First-principles data

compound; space group; method; V/N [Å³ per atom]; measured
In₂PAs; P3m1; SevenNet-l3i5 (machine-learned potential); 28.0; -
iridium monosilicide (IrSi); P2₁3; SevenNet-0 (machine-learned potential); 13.7; IrSi (Pnma): volume = 13.99 Å³/atom (diffraction)